Calculated properties

crystal & symmetry & case & theory & result & measured \\
\hline
NaCl-type GaTe & - & +1.5% biaxial strain parallel to (001) & DFT-PBEsol & V/N 24.8 Å³ per atom & unstrained GaTe (C2/m): volume 29.94 Å³/atom (diffraction) \\
Heusler ScPd2Sn & Fm-3m & - & r²SCAN+SOC & heat of formation -0.90 eV per atom & - \\